Calculated properties

compound  symmetry  system  expt.  functional  theoretical Eg^dir [eV]
Al4SiC4  P63mc  +2% uniaxial strain along [0001], other dimensions held  unstrained Al4SiC4 (hexagonal wurtzite-type Al4SiC4, P63mc): smallest direct gap = 3.2 eV (phase modulated spectroscopic ellipsometry)  r2SCAN  2.141
beta-As2Te3  -  under uniaxial strain of +0.8% in the [0001] direction  unstrained As2Te3 (C2/m): band gap = 1.0 eV (298 K)  HSE06+D3  0.465